## half-Heusler DyNiSb, at the r²SCAN equilibrium geometry
G₀W₀@r2SCAN results
remark: 4f levels left out
calculated band gap: 0.57 eV
experiment: band gap 0.13 eV (quoted experiment)

## Zn0.875Ni0.125O in P63mc, random alloy
HSE06 hybrid DFT results
calculated band gap: 2.12 eV